| Compound | Symmetry | Case | lab value | Functional | Result |
|---|---|---|---|---|---|
| TiPdGe | Pnma | at 10 GPa | TiPdGe (P-62m) at ambient pressure: volume 15.52 Å³/atom (293 K, diffraction) | PBEsol | atomic volume 14.4 Å³ per atom |
| Sn3GeO8 | Immm | -2.4% biaxial strain in the (001) plane | - | B3PW91 | calculated smallest direct gap 3.719 eV; median energy of optical excitations 12.32 eV |
| Al2Ga2SSe5 | P-3m1 | - | - | rev-vdW-DF2 | formation energy from the elements -0.66 eV per atom |
| BSe (boron monoselenide) | Fmm2 | - | - | vdW-DF-C09 | atomic volume 16.7 Å³ per atom |
| Lu6O3N2 | C2/m | -1.5% biaxial strain in the (100) plane | - | PET-MAD-S 1.6 (machine-learned potential) | atomic volume 14.2 Å³ per atom |
| MgSn3Zn2O6 | Cmm2 | - | - | SG4 | calculated Eg 0.55 eV |
| wurtzite zinc sulfide | P63mc | +3.6% shear strain between [1-100] and [11-20] | unstrained ZnS (P63mc): hole mass 0.49 m_e (in the basal plane, top) | PBEsol | hole effective mass (harmonic mean over directions) 0.443 m_0; elastic strain energy 2.585 meV/atom; shear component of the stress tensor 1.195 GPa |
| VSnS3Se | Ima2 | - | - | PET-OMat-S (machine-learned potential) | atomic volume 23.2 Å³ per atom |